Calculated properties

With PBE, we obtain for the (11-20) surface plane of TiAs (titanium arsenide) (#194) (3.7 Å film) a calculated band gap of 0.0 eV. Calculations on the (110) surface of chalcopyrite CdGeP2 (I-42d) (10.1 Å film) with HSE06@PBE yield a calculated band gap of 1.6 eV. Measurements on bulk CdGeP2 (I-42d) find a band gap of 1.8 eV. With PBE0@PBE, we obtain for LiNbO3 (LN) (#99) a calculated band gap of 4.5 eV. In the lab, LiNbO3 (phase not stated) shows a band gap of 4.19 eV (6 K, indirect, optical absorption). With PBEsol, we obtain for SrFCl (11-20) (#194) (6.2 Å film) a calculated band gap of 4.8 eV. Calculations on Mg2CdZn2S5 (11-20) (#160) (3.9 Å film) with HSEsol yield a calculated band gap of 3.6 eV. Calculations on MgSnN2 (magnesium tin nitride) (#160) with r2SCAN+D3(BJ) yield a calculated band gap of 0.0 eV. Experiment gives MgSnN2 (alloy, Fm-3m) a band gap of 2.3 eV. Calculations on an atomically thin sheet of SnGe3S2Se2 (#6) (2 layers) with HSE06@PBE yield a calculated band gap of 1.6 eV. With rev-vdW-DF2, we obtain for an atomically thin sheet of 3R-tungsten disulphide (#160) (5 layers) a calculated band gap of 0.9 eV. As measured, WS2 (R3m) has an optical gap of 1.95 eV (film, 1 layer, 295 K, micro-photoluminescence peak). With AM05, we obtain for SnGeSi4 (C2221) a calculated band gap of 0.4 eV. Calculations on CsLuS2 (#166) with HSE06 yield a calculated band gap of 2.9 eV. Calculations on CoNiSi4 (110) (#141) (5.7 Å film) with LDA yield a calculated band gap of 0.0 eV. With revPBE, we obtain for the (111) surface of antifluorite Mg2Sn (Fm-3m) (11.8 Å film) (remark: doubtful: the gap is so narrow that the bands may be crossed or inverted) a calculated band gap of 0.0 eV. In the lab, bulk Mg2Sn (antifluorite, Fm-3m) shows a band gap of 0.32 eV. With LAK, we obtain for a sheet of CdCl2 (R-3m) (1 layer) a calculated band gap of 4.9 eV. In the lab, bulk CdCl2 (R-3m) shows a band gap of 6.4 eV (single crystal, near-normal-incidence reflectance). Calculations on Li4Sc2TaNbS8 (#12) with WC yield a calculated band gap of 0.0 eV. With rev-vdW-DF2, we obtain for an atomically thin sheet of PbSnI6 (#146) (2 layers) a calculated band gap of 0.7 eV. With HSE06, we obtain for an atomically thin sheet of Hf2ZrTiS8 (#10) (3 layers) a calculated band gap of 1.5 eV. With r²SCAN, we obtain for BaCa3Zr4O12 (P-42m) a calculated band gap of 4.3 eV. With LDA, we obtain for RbLaSi4 (#20) a calculated band gap of 0.0 eV. Calculations on ordered In0.4Al0.6As (100) (#44) (8.3 Å film) with PBE0@PBE yield a calculated band gap of 2.4 eV. With LDA, we obtain for a sheet of 3R-TaSe2 (R3m) (2 layers) a calculated band gap of 0.0 eV. In the lab, bulk TaSe2 (R3m) shows a band gap of 0 eV (a metal, no gap). Calculations on GaLu2InO6 (#146) with PBE0 yield a calculated band gap of 5.3 eV. With optB86b-vdW, we obtain for CoCuAl (110) (#216) (9.7 Å film) a calculated band gap of 0.0 eV. Calculations on an atomically thin sheet of α-stannous oxide (#129) (1 layer) with LDA yield a calculated band gap of 2.9 eV. As measured, SnO (P4/nmm) has an optical gap of 4.2 eV (nanostructure, 1 layer, electron energy-loss onset). With PBE0@PBE, we obtain for zinc-blende gallium(III) phosphide a calculated band gap of 2.9 eV. When it is measured, the band gap is 2.25 eV (p-type).